First-principles data

crystal; symmetry; system; functional; remark; cell volume per atom [Å³ per atom]; experiment
cubic Ag2O; Pn-3m; -; r2SCAN meta-GGA; -; 18; volume 17.50 Å³/atom (diffraction)
Ga3NSe3; P-62m; at 1.5 GPa; PET-OMat-S+D3(BJ) (machine-learned potential); -; 25; -
rhombohedral Ge2 Hf1 Nb1; R-3m; -; r2SCAN meta-GGA; -; 19; -
GeTiO3; Pm-3m; -; GGA-PBE; -; 12; -
cubic perovskite SrTiO3; -; -1% biaxial strain in the (111) plane; PET-OMAD-S (machine-learned potential); -; 12; unstrained SrTiO3 (Pm-3m): volume 11.91 Å³/atom (diffraction)
W3MoSi8; P2/m; -2.4% biaxial strain in the (010) plane; GGA-PBEsol; -; 13; -
trigonal Ga1 In1 P2; P3m1; -; GFN1-xTB (tight binding); -; 24; -
TaWMoP3; P-6m2; P-6m2 order with 14% unlike pairs; GGA-PBEsol; -; 15; -
orthorhombic N2 Nb1 V1; Pmm2; -; PET-OMAD-S (machine-learned potential); -; 10; -
ZrWN; Cm; -; r2SCAN meta-GGA; -; 14; -
Mo; -; -1.2% uniaxial strain along [111]; DFT-LDA; -; 15; unstrained Mo (Im-3m): volume 15.58 Å³/atom (diffraction)
orthorhombic Nb1 Ni1 Si4; F222; at 8 GPa; PET-MAD-S 1.6 (machine-learned potential); -; 13; -
TaSbO5; Pm; -; DFT-LDA; -; 14; -
blue gold (AuIn2); -; -; r2SCAN+D4; -; 23; volume 22.91 Å³/atom (diffraction)
Mg5ZnO6; Cmmm; at 8 GPa; SevenNet-0 (machine-learned potential); -; 9; -
cubic Al1 Cu1 Hf1; F-43m; -; optB88-vdW; -; 18; -
monoclinic InSe; C2/m; -; PBE+D3(BJ); -; 26; -
orthorhombic Pt1 Sn4; Ccce; +1.5% biaxial strain in the (001) plane; DFT-LDA; -; 23; unstrained Pt1 Sn4 (Ccce): volume 23.39 Å³/atom (diffraction)
rhombohedral Mg2 S1 Se1; R3m; -; DFT-LDA; -; 24; -
orthorhombic Ca2 O5 V2; Pbam; -; GGA-PBE; not the ground state; 12; -
rhombohedral Ca1 Cl1 N1 Sr1; R3m; +1.2% biaxial strain in the (0001) plane; PET-OMAD-S (machine-learned potential); -; 21; -
trigonal Al1 Ga2 In3 N6; P31m; +1.5% uniaxial strain along [0001]; GGA-PBEsol; -; 13; -
antifluorite Li2Se; Fm-3m; +1% biaxial strain in the (110) plane; GGA-PBE; -; 18; unstrained Li2Se (Fm-3m): volume 18.05 Å³/atom (diffraction)
tetragonal Al2 Co1 Ir1; P4/mmm; +2.4% uniaxial strain along [100]; CHGNet 0.3.0 (machine-learned potential); -; 13; -